At the PET-OMat-S (machine-learned potential) level, ZnAl2Se4 in I-4 (-1% uniaxial strain along [001]) shows a lowest optical phonon at the zone centre (negative if imaginary) of 79.72 cm⁻¹.
At the r2SCAN level, SnSiC2 in P3m1, #156 shows a density of 5.031 g/cm³, a mean distance to the nearest neighbour of 1.937 Å, a lattice constant a of 3.389 Å, a lattice constant c of 17.00 Å and a mean distance from the Sn site to its first shell of neighbours of 2.531 Å.
According to PBEsol, Fe2PO5 in Imma, #74 has a lattice constant a of 5.341 Å, a lattice constant b of 5.341 Å, a lattice constant c of 12.46 Å, a density of 4.162 g/cm³ and a mean distance to the nearest neighbour of 1.732 Å. Experimentally, Fe2PO5 (α, Pnma) has a density of 4.039 g/cm³ (single crystal).
According to PBE+U, Gd3Pd4As2P2 in Pmmm has a largest spin moment on one atom of 6.920 μB.
According to Stillinger-Weber (force field), a sheet of WSe2 (+3% biaxial strain in its plane) has an energy relative to the unstrained cell of 25.68 meV/atom and a mean in-plane stress, positive in tension of 4.141 N/m.
According to PBE, Sr2HfTiO6 in P4/mmm (remark: doubtful: it includes the strain energy of another functional's geometry) has an energy of formation of -3.17 eV per atom.
According to SevenNet-l3i5 (machine-learned potential), cubic perovskite SrNbO3 in Pm-3m (-1.5% biaxial strain in the (110) plane) has a volume of 13.5 Å³ per atom. When unstrained SrNbO3 (Pnma) is measured, the volume is 13.07 Å³/atom (diffraction).
According to RPBE, a 2D sheet of Sn2SO (+2% biaxial strain in its plane) (remark: doubtful) has an electron affinity of 3.36 eV.
According to SCAN, Cr3GaP in Pm-3m has a net moment of 1.72 μB per atom.
At the PBE level, Sc2InN3 in P-3m1, #164 (at 4.5 GPa) shows a hole mass (harmonic mean over directions) of 0.407 m_e.
According to LDA, SiO2 (silica) in P6222, #180 (+1% biaxial strain in the (11-20) plane) has a strain normal to the (11-20) plane of -1.073 %.
At the PBE level, HfNb7C2N6 in Pmm2 (at 15 GPa) shows a longest distance from Hf to its first shell of neighbours of 2.224 Å and a change in volume of -4.506 %.